Measurements on TiS2 (C2/m) find a volume of 39.12 Å³/atom (diffraction). At the DFT (LDA) level, cubic TiS2 (space group Fd-3m) shows an atomic volume of 18 A^3/atom.
According to DFT-PBEsol, the tin silicide SnSi2 (space group Imma) (2 GPa) has an atomic volume of 23 A^3/atom.
Measurements on unstrained GaN (P63mc) find a volume of 11.52 Å³/atom (diffraction). At the DFT-r2SCAN level, rocksalt GaN (space group Fm-3m) (biaxial ε∥ = +3%, (110) plane) shows an atomic volume of 10 A^3/atom.
According to r²SCAN+D3(BJ), the zinc platinum oxide Zn2PtO4 (space group Cmmm) has an atomic volume of 11 A^3/atom.
According to DFT-r2SCAN, the In-Rh-Cu compound In4RhCu (space group I422) has an atomic volume of 20 A^3/atom.
At the DFT-PBEsol level, W3Nb2C2N3 (space group P3m1) shows an atomic volume of 10 A^3/atom.
According to DFT-HSE06, the vanadium nitride V4N3 (space group I4/mmm) has an atomic volume of 9 A^3/atom.
At the DFT-r2SCAN level, InScCs2I4Br2 (space group P-1) shows an atomic volume of 44 A^3/atom.